First-principles data

| Compound | Symmetry | System | Method | Result | experiment |
|---|---|---|---|---|---|
| BiLaO2Se | #63 | - | r2SCAN meta-GGA | density 7.82 g cm⁻³; formation energy ΔEcp relative to the most competing phases -13 meV/atom; E_coh per atom 5.13 eV atom⁻¹ | - |
| K3Ga3Sn12Ge8 | Pm-3n | - | r2SCAN meta-GGA | formation enthalpy -0.14 eV atom⁻¹ | - |
| zinc-blende MnSe | #216 | - | HSE06 hybrid DFT | computed smallest direct band-gap energy Eg,dir 3.26 eV | MnSe (F-43m): band gap = 3.4 eV (film) |
| CaNb2O4 | Pmm2 | temperature: 300 | Boltzmann equation in PET-MAD, on a structure that the potential relaxed and DFT didn't | largest eigenvalue of the κl tensor at room temperature (MLIP + BTE) 28.01 W/m-K; lattice thermal conductivity along the least conductive direction at room temperature (BTE, machine-learned potential) 10.87 W/m-K; ratio of largest to smallest principal lattice thermal conductivity at room temperature from the phonon Boltzmann equation with a machine-learnt potential 2.58; mean phonon thermal conductivity κph at room temperature for isotopically pure material (Boltzmann transport, machine-learned force field) 21.83 W/m-K; coherence fraction κC/κL at room temperature (MLIP, BTE) 0.97 %; fractional four-phonon scattering rate Γ4/Γ_tot of heat-carrying phonons at room temperature from the Boltzmann transport equation (BTE) using an ML interatomic potential 3.4 % | - |
| CaAs2O6 | #193 | - | r2SCAN meta-GGA | G 68 GPa; Young's modulus 174 GPa | - |
| Ba4O3 | #166 | - | rev-vdW-DF2 | atomic volume 25.7 Å3/atom | - |
| Be30CuBSe32 | #25 | - | HSE06 hybrid DFT | total magnetic moment per atom 0.00 μB/atom | - |
| Bi2O3 | #217 | - | HSE06 hybrid DFT | computed bandgap 0.83 eV | Bi2O3 (phase not stated): band gap = 2.8 eV (n-type electrode) |